Compound, Space group, System, measured, Functional, Remark, Result
InCl (indium monochloride), P6₃/mmc, -, InCl (P213): volume = 29.56 Å³/atom (diffraction), r²SCAN, -, V/N 39.9 Å3/atom
GaCl₂Br, C2/m, -, -, r²SCAN, -, calculated smallest valence-to-conduction band gap at the same k-point 4.240 eV
nickel palladium sulfide (Ni₂PdS₄), Cmmm, P = 3 GPa, -, optB88-vdW, -, V/N 15.5 Å3/atom
CsRbLa2O4, P-6m2, -, -, GGA-PBEsol, without LO-TO splitting, ω_max(Γ) 425 cm⁻¹
Sc2AgSn, Fm-3m, -, -, PET-OMAD-S (machine-learned potential), -, V/N 20.4 Å3/atom
titanium niobium carbide (Ti₃NbC), Pm3̄m, -, -, PET-OMat-S (machine-learned potential), -, highest phonon frequency at q = 0 for the cell used in the calculation 578.4 cm⁻¹
intermetallic Cu₄AlSn, F4̄3m, -, -, GGA-PBEsol, doubtful, "near-Fermi-level density of states (DOS, window half-width ≈ 0.2 eV) 0.263 states/eV per atom"
intermetallic Y₃LiAl₂, P4/mmm, at the lattice parameters of Sc₃LiAl₂, -, HSE, -, frequency of the lowest Γ-point optical mode (negative values denote imaginary frequencies) 100.2 cm⁻¹
ReVS₃Te, P3m1, -, -, rVV10, -, density 6.274 g cm⁻³; average nearest-neighbor distance 2.458 angstrom; unit-cell parameter a 3.366 angstrom; cell parameter along the c axis 12.43 angstrom; avg. NN distance at the Re site (6 neighbors) 2.431 angstrom
Ru₄GeSi₃, R3, -, -, r²SCAN, doubtful: the gap is so narrow that the bands may be inverted, hole conductivity effective mass (directional harmonic mean) 1.297 m0
RbNaPH, P3m1, -, -, HSE, -, calculated bandgap energy 1.81 eV
scandium yttrium nitride (Sc₅YN₆), Pmmm, -, -, TASK, -, calculated smallest valence-to-conduction band gap at the same k-point 0.835 eV
Ga₃P₂As, P4̄m2, at the lattice parameters of In₃P₂As, -, HSE12, -, calculated smallest valence-to-conduction band gap at the same k-point 0.559 eV
2H-SiC, P63mc, +3% shear strain between [1-100] and [11-20], "unstrained SiC (3C (zinc blende), F-43m): highest zone-centre phonon = 797.5 cm⁻¹ (292 K, FTIR reflectance)", r²SCAN+D4, without LO-TO splitting, ω_max(Γ) 852 cm⁻¹
intermetallic Mn₅Al, P4/mmm, -, -, GGA-PBEsol, -, "near-Fermi-level density of states (DOS, window half-width ≈ 0.2 eV) 1.298 states/eV per atom; spin polarization near the Fermi level 45.44 %; arithmetic mean of the Voigt and Reuss shear moduli 99.85 GPa; Young's modulus E in the Hill approximation 260.2 GPa; elastic stiffness constant C11 290.4 GPa; elastic stiffness constant C12 178.2 GPa"
BiSbSTe₂, Cm, -, -, r²SCAN+D3(BJ), -, V/N 30.9 Å3/atom
Cu₂CdTiSTe₃, Cm, -, -, HSE, -, V/N 26.8 Å3/atom
Ge2TeSe, Pm, -, -, GGA-PBEsol, "doubtful: differences from other cells or methods may come from unequal k-meshes, smearings or other settings", average linear thermal expansion coefficient at room temperature 14.03 10⁻⁶/K; mode-averaged Grüneisen parameter at room temperature 1.095
Sc₄As₃Se, Cmmm, -, -, OFR2, -, ΔE_f -1.61 eV per atom
NaH₂N, P4̄2₁m, -1.5% equibiaxial strain in (001), -, HSE06+BSE, -, lowest direct exciton binding energy 0.873 eV; lowest optically allowed excitonic transition energy 3.223 eV; BSE refractive index at 589 nm 1.846
TiTa3Si2, Fmm2, +1% biaxial strain in the (001) plane, -, GGA-PBEsol, without LO-TO splitting, ω_max(Γ) 427 cm⁻¹
Bi₂Se₃ (bismuth triselenide), P3̄m1, -, Bi2Se3 (R-3m): formation enthalpy = -140.2 kJ/mol (298 K), r²SCAN+D3(BJ), -, ΔE_f -0.43 eV per atom
In₅N₃Sb₂, R3̄m, -, -, rMS-RPBEl, doubtful: it includes the strain energy of another functional's geometry, ΔE_f 0.35 eV per atom
MgSiO₃ (magnesium metasilicate), R32, -, "MgSiO3 (enstatite, Pbca): band gap = 8.8 eV (300 K, normal-incidence specular reflectance)", evGW0@r²SCAN, -, calculated smallest valence-to-conduction band gap at the same k-point 8.872 eV